Cu3(CO3)2(OH)2 (P21/c): theory against experiment

Formation energy
- calculated, r²SCAN: -1.1 eV/atom
- calculated, r²SCAN+U: -1.184 eV/atom
- expt.: -1632.2 kJ/mol, or -1.1278 eV/atom (formation enthalpy, azurite, 298 K)
- expt.: -1632 kJ/mol, or -1.128 eV/atom (formation enthalpy, azurite, 298 K)
- expt.: -1675.1 kJ/mol, or -1.1574 eV/atom (formation enthalpy, azurite, 298.15 K)

Volume
- calculated, r²SCAN+U: 10.13 Å³/atom
- calculated, r²SCAN: 10.14 Å³/atom
- expt.: 10.11 Å³/atom (diffraction)

Curie-Weiss temperature
- calculated, r²SCAN+U: -11 K
- expt.: -10 K (monoclinic)